{"formula": "Nb2GeC MAX phase", "sg": "P63/mmc, #194", "xc": "r2SCAN", "volume [Å^3/atom]": 14.3}
{"formula": "Sc2TiPt3", "sg": "Immm, #71", "xc": "r2SCAN", "volume [Å^3/atom]": 17.6}
{"formula": "LiBr·H2O", "sg": "Cmcm", "xc": "r2SCAN", "volume [Å^3/atom]": 12.7, "expt.": "volume = 12.80 Å³/atom (diffraction)"}
{"formula": "chalcopyrite ZnSiAs2", "sg": "I-42d", "xc": "HSE06", "volume [Å^3/atom]": 21.7}
{"formula": "TiP", "sg": "P63/mmc", "xc": "r2SCAN", "volume [Å^3/atom]": 15.5}
{"formula": "Na4Mn5O12", "sg": "C2", "xc": "r2SCAN", "volume [Å^3/atom]": 11.0}
{"formula": "Fe5Ni4", "sg": "I4/mmm, #139", "xc": "r2SCAN", "volume [Å^3/atom]": 11.2}
{"formula": "ScInS3", "sg": "R3m, #160", "xc": "r2SCAN+rVV10", "volume [Å^3/atom]": 23.3}
{"formula": "Bi2O2(TeO3)", "sg": "Aem2, #39", "xc": "r2SCANh", "volume [Å^3/atom]": 16.7, "expt.": "volume = 16.48 Å³/atom (diffraction)"}
{"formula": "BaMg2Ag3", "sg": "Cmcm, #63", "xc": "r2SCAN", "volume [Å^3/atom]": 25.1}
{"formula": "BiCuMg30O32", "sg": "P4/mmm, #123", "xc": "HSE06", "volume [Å^3/atom]": 9.6}
{"formula": "Sc3VO6", "sg": "Ibca, #73", "xc": "r2SCAN+U", "volume [Å^3/atom]": 11.5}